{"formula": "TaNbSe3", "sg": "#11", "xc": "G₀W₀@r2SCAN", "lifetime of electrons at 2 eV by G0W0 [fs]": 5.2, "inelastic mean free path of electrons at 2 eV by G0W0 [nm]": 1.3, "inelastic mean free path of electrons at 5 eV by G0W0 [nm]": 0.6, "lifetime of holes at 2 eV by G0W0 [fs]": 5.7, "inelastic mean free path of holes at 2 eV by G0W0 [nm]": 1.8}
{"formula": "PdAl2", "sg": "#225", "xc": "r²SCAN", "London penetration depth without defects in r2SCAN, with any correction for spin-orbit coupling [nm]": 27, "coherence length without defects in r2SCAN, with any correction for spin-orbit coupling [nm]": 2787, "product of λ and the phonons' mean square energy in r2SCAN, with any correction for spin-orbit coupling [meV²]": 239, "logarithmic mean energy of the phonons that couple in r2SCAN, with any correction for spin-orbit coupling [meV]": 17.8, "thermodynamic critical field at 0 K [mT]": 3}
{"formula": "Bi3ScS6", "sg": "#148", "case": "(21-34) surface", "xc": "r2SCAN+rVV10", "surface energy [J/m²]": 0.5}
{"formula": "C49-TiSi2", "xc": "r²SCAN", "formation energy [eV per atom]": -0.5, "experimental value": "TiSi2 (Fddd): formation enthalpy -42.9 kcal/mol (298 K)"}
{"formula": "AsS2", "sg": "#5", "xc": "r²SCAN", "net magnetic moment [μB per atom]": 0.0}
{"formula": "OsSb4", "sg": "C2/m", "xc": "r²SCAN", "volume [Å³ per atom]": 27}
{"formula": "LaIr6B4", "sg": "P6/mmm", "xc": "r2SCAN, at 300 K with vibrations", "volume at 300 K with vibrations by r2SCAN [Å³ per atom]": 14.47}
{"formula": "KPd6Se2", "sg": "#123", "xc": "phonons alone in r2SCAN, at 300 K", "mean free path of electrons at 300 K in r2SCAN [nm]": 2.9}
{"formula": "SrCaCoN2", "sg": "C2/m", "xc": "r²SCAN", "bulk modulus [GPa]": 76}
{"formula": "Dy6NpO12", "sg": "R-3", "xc": "HSE", "remark": "4f levels left out", "computed least direct gap [eV]": 3.82, "computed band gap with spin-orbit coupling [eV]": 3.46}
{"formula": "famatinite Cu3SbS4", "xc": "r2SCAN+rVV10", "density [g/cm³]": 4.78, "cohesive energy [eV/atom]": 3.75, "states at Fermi level [per eV per atom]": 0.125, "experimental value": "density 4.635 g/cm³ (famatinite, 300 K)"}
{"formula": "LiGe3SbTe5", "sg": "#160", "xc": "r2SCAN+rVV10", "density [g/cm³]": 5.96, "energy above competing phases [meV/atom]": 33, "cohesive energy [eV/atom]": 3.11}
{"formula": "GeO2", "sg": "I-42d", "xc": "r²SCAN", "volume [Å³ per atom]": 16, "experimental value": "GeO2 (P42/mnm): volume 9.20 Å³/atom (diffraction)"}
{"formula": "CsCuZrS3", "sg": "#63", "xc": "HSE", "computed band gap [eV]": 1.6, "experimental value": "band gap 1.42 eV (diffuse reflectance)"}
{"formula": "LaBiSe", "sg": "#129", "xc": "r²SCAN", "shear modulus [GPa]": 38, "Young's modulus [GPa]": 94}
{"formula": "La3Ti2N6", "sg": "#139", "xc": "linear response in r2SCAN", "electron-phonon coupling λ": 0.27}
{"formula": "Zr5Sn2C3", "sg": "R-3m", "xc": "Ziman's formula (on r2SCAN's electron-phonon coupling, with PBEsol's spin-orbit correction)", "rise of the phonon-limited resistivity with temperature at 300 K in r2SCAN, with any correction for spin-orbit coupling [% per K]": 0.394}
{"formula": "cubic spinel Zn2GeO4", "xc": "r²SCAN", "net magnetic moment [μB per atom]": 0.0}
{"formula": "Mn3Co4Ge6", "sg": "#35", "case": "(111) surface", "xc": "r²SCAN", "surface energy [J/m²]": 1.3}
{"formula": "AgGa2AsSe2", "sg": "#119", "case": "temperature: 300, grain: 1", "xc": "r2SCAN+rVV10", "lattice thermal conductivity in its best direction at 300 K by the Boltzmann equation in r2SCAN [W/(m K)]": 2.20, "mean lattice thermal conductivity with one isotope of each element at 300 K by the Boltzmann equation in r2SCAN [W/(m K)]": 1.73, "share of the heat-carrying phonons' scattering that is by four-phonon collisions at 300 K by the Boltzmann equation in r2SCAN [%]": 27.0, "free path beyond which half of the heat is carried at 300 K by the Boltzmann equation in r2SCAN [nm]": 9.6, "lattice thermal conductivity along a at 300 K by the Boltzmann equation in r2SCAN [W/(m K)]": 2.20, "lattice thermal conductivity along b at 300 K by the Boltzmann equation in r2SCAN [W/(m K)]": 2.20}
{"formula": "Ge2TeS2", "sg": "#9", "case": "temperature: 600, bands: hse06, carriers: holes, doping: 19", "xc": "AMSET without the carriers' screening of phonons (r2SCAN's bands fitted to HSE06's, without spin-orbit coupling)", "share of polar phonons in the pure crystal's scattering of holes at 600 K [%]": 83, "rate at which polar phonons scatter holes in the pure crystal at 600 K [per ps]": 240.5, "Seebeck coefficient with 10¹⁹ holes per cm³ at 600 K by AMSET [μV/K]": 452}
{"formula": "ordered Mg0.25Zn0.75S", "sg": "#215", "case": "temperature: 300, mass of: Mg, mass: 112.4", "xc": "Boltzmann equation in the hybrid HSE06, with Mg's mass set to 112.4", "mean lattice thermal conductivity at 300 K by the Boltzmann equation in HSE06, with one element's mass changed [W/(m K)]": 21.85, "lattice thermal conductivity in its best direction at 300 K by the Boltzmann equation in HSE06, with one element's mass changed [W/(m K)]": 21.85, "lattice thermal conductivity in its worst direction at 300 K by the Boltzmann equation in HSE06, with one element's mass changed [W/(m K)]": 21.85, "ratio of the best direction's lattice thermal conductivity to the worst's at 300 K by the Boltzmann equation in HSE06, with one element's mass changed": 1.00, "mean lattice thermal conductivity with one isotope of each element at 300 K by the Boltzmann equation in HSE06, with one element's mass changed [W/(m K)]": 24.43, "mean width of the phonons, as a share of their frequency, at 300 K by the Boltzmann equation in HSE06, with one element's mass changed [%]": 1.50}
{"formula": "Bi2Se2S", "sg": "R-3m", "xc": "strained cells' levels (r2SCAN, without spin-orbit coupling)", "electrons' deformation potential [eV]": 4.7}
{"formula": "Al5As3Se2S", "sg": "#25", "xc": "HSE", "net magnetic moment [μB per atom]": 0.0}